DFT results

RuCo₂Cu₂Al₅ [Amm2]; PBEsol; volume: 12.3 Å³ per atom
L10 MnNi [P4/mmm]; SevenNet-l3i5 (machine-learned potential); volume: 12.4 Å³ per atom [lab value: volume = 11.89 Å³/atom (diffraction)]
AuCu3Sn2Bi2 [P3m1]; PBEsol; volume: 20.6 Å³ per atom
MgCd₂ZnSe₄ [P3m1]; SevenNet-l3i5 (machine-learned potential); volume: 27.7 Å³ per atom